First-principles data

| Formula | Symmetry | System | Theory | Calculated smallest direct gap [eV] | lab value |
|---|---|---|---|---|---|
| (10-10)-oriented wurtzite BP surface | - | 13.9 Å film | HSEsol | 2.190 | BP (F-43m): smallest direct gap 4.25 eV (film, photo- and electroreflectance) |
| (110)-oriented Cs<sub>2</sub>PtH<sub>6</sub> surface | Fm-3m | 9.4 Å film | GGA-PBEsol | 3.728 | - |